Ga2In3BN6 (Amm2)
functional: PBEsol
atomic volume: 10.9 Å^3/atom

InBAs$_2$ (P$\bar{4}$m2, No. 115), +4.5% (001) biaxial strain
functional: r2SCAN
remark: without LO-TO splitting
highest Γ-point phonon frequency: 554 cm⁻¹

NbHfS$_4$, nanosheet, both in-plane lattice constants changed by -1%
functional: PBE
mean NN distance: 2.496 Å
geometric thickness (center to center of the outermost atoms): 3.048 Å
minimum first-shell coordination distance d$_{min}$ of Nb: 2.485 Å
longest center-to-vertex distance in the Nb coordination polyhedron: 2.494 Å

Al
functional: CHGNet 0.3.0 (machine-learned potential)
longitudinal sound velocity v$_l$ (polycrystalline): 4.862 km s⁻¹
isotropic aggregate V$_S$: 1.867 km s⁻¹
Debye temperature (elastic): 247.6 K
experiment: longitudinal speed of sound 6.42 km/s (approximate), transverse speed of sound 3.08 km/s (polycrystal, 293 K), Debye temperature 420 K (fcc, approximate)

wurtzite GaAs, +1.5% (0001) biaxial strain
functional: MACE-MPA-0 (machine-learned potential)
remark: without LO-TO splitting
highest Γ-point phonon frequency: 236 cm⁻¹
experiment: GaAs (P63mc): highest zone-centre phonon 267 cm⁻¹ (nanostructure, Raman scattering at room temperature)

VWO$_4$ (Cmmm, No. 65), under uniaxial strain of +1% in the [010] direction, other dimensions fixed
functional: PET-OMat-S (machine-learned potential)
remark: doubtful: it relaxed to a cell whose proportions differ from the given one's by over 8%
strain-induced change in total energy: 1.299 meV atom⁻¹
applied uniaxial stress (σ > 0 for tension): 3.577 GPa

VTi$_3$Si$_8$ (Amm2, No. 38)
functional: r2SCAN
longest center-to-vertex distance in the Ti coordination polyhedron: 2.804 Å

MnBr$_2$ (P$\bar{3}$m1, No. 164), with the lattice vectors of CoBr$_2$
functional: vdW-DF2
remark: without LO-TO splitting
highest Γ-point phonon frequency: 208 cm⁻¹

Si$_5$CGe$_4$ (I$\bar{4}$m2, No. 119)
functional: PBE
theoretical energy band gap: 0.00 eV

NbNi9Al2 (P4/mmm)
functional: PBE
magnetization M: 0.02 μ_B/atom

Al$_2$MgO$_4$ (R3m, No. 160), -1.5% (0001) biaxial strain
functional: HSE06@PBE
theoretical direct gap E$_g$,dir: 6.315 eV

SnGaAlCd$_3$O$_8$ (Cm, No. 8), +2% (010) biaxial strain
functional: PET-OMAD-S+D3(BJ) (machine-learned potential)
atomic volume: 12.5 Å^3/atom